DFT results

Within DFT-LDA, Rb3Au3Zn4 [#164] is found to have a bulk modulus B of 34 GPa.

Within r2SCAN meta-GGA, LaLu3Pd2 [#123] is found to have a bulk modulus B of 59 GPa.

Within r2SCAN+rVV10, VSi2N4 [#194] is found to have a bulk modulus B of 131 GPa.

Within r2SCAN meta-GGA, TaCoCuAl [#216] is found to have a bulk modulus B of 191 GPa.

Mn3Fe4Co8Zn [#221] was studied in r2SCAN meta-GGA, where its bulk modulus B equals 181 GPa.

ordered Sn0.5Ge0.5Te [#8] was studied in r2SCAN meta-GGA, where its bulk modulus B equals 30 GPa.

HfZr2B6 [#166] was studied in r2SCAN+rVV10, where its bulk modulus B equals 251 GPa.

TiTa3B8 [#191] was studied in r2SCAN meta-GGA, where its bulk modulus B equals 304 GPa.

In the lab, SiO2 (phase not stated) shows a bulk modulus of 38 GPa (silica). Within DFT (PBEsol), SiO2 [#15] is found to have a bulk modulus B of 55 GPa.

Within r2SCAN meta-GGA, TiGe2O6 [P42/mnm] is found to have a bulk modulus B of 245 GPa.

Ba5Pd4S2 [#71] was studied in DFT (PBEsol), where its bulk modulus B equals 41 GPa.

Within r2SCAN meta-GGA, Gd3Y13O24 [#1] is found to have a bulk modulus B of 147 GPa.

In the lab, PbBiO2Cl (tetragonal Sillen X, I4/mmm) shows a bulk modulus of 56 GPa (powder, 300 K, high-pressure synchrotron XRD). PbBiO2Cl [#62] was studied in r2SCAN+rVV10, where its bulk modulus B equals 57 GPa.

YHg2 [#191] was studied in r2SCAN meta-GGA, where its bulk modulus B equals 74 GPa.

Ti2SiC [#194] was studied in r2SCAN meta-GGA, where its bulk modulus B equals 175 GPa.

Ta4Os2C [Fd-3m] was studied in r2SCAN meta-GGA, where its bulk modulus B equals 292 GPa.

Within r2SCAN meta-GGA, Zr4O5F [#111] is found to have a bulk modulus B of 227 GPa.

Measurements on CaCuO2 (P4/mmm) find a bulk modulus of 96 GPa. Within r2SCAN+U, CaCuO2 [#12] is found to have a bulk modulus B of 117 GPa.

Within r2SCAN meta-GGA, ZnB2O4 [#82] is found to have a bulk modulus B of 201 GPa.

NaAl4W3Re4O27 [Pmc21] was studied in r2SCAN meta-GGA, where its bulk modulus B equals 118 GPa.

Within r2SCAN+rVV10, Be2PoTe [#156] is found to have a bulk modulus B of 56 GPa.

Within r2SCAN meta-GGA, ScHfN2 [#123] is found to have a bulk modulus B of 252 GPa.

Within r2SCAN meta-GGA, BaMg2Ag4 [I4/mmm] is found to have a bulk modulus B of 52 GPa.

Experiment gives GeSe (Pnma) a bulk modulus of 37.9 GPa. orthorhombic GeSe was studied in r2SCAN+rVV10, where its bulk modulus B equals 37 GPa.

alpha-Na2MoO4 was studied in r2SCAN meta-GGA, where its bulk modulus B equals 60 GPa.

Within r2SCAN meta-GGA, Li4UO5 [I4/m] is found to have a bulk modulus B of 87 GPa.

Within r2SCAN+rVV10, TlCuHfTe3 [#62] is found to have a bulk modulus B of 35 GPa.

Tl5VO5 [#4] was studied in r2SCAN+rVV10, where its bulk modulus B equals 25 GPa.

HfBeBC [P-3m1] was studied in r2SCAN meta-GGA, where its bulk modulus B equals 233 GPa.

Within r2SCAN meta-GGA, ReGa2Ge [#136] is found to have a bulk modulus B of 134 GPa.

SrBe2B [#65] was studied in r2SCAN+rVV10, where its bulk modulus B equals 62 GPa.

Cs7Ag4 [#12] was studied in DFT (PBEsol), where its bulk modulus B equals 5 GPa.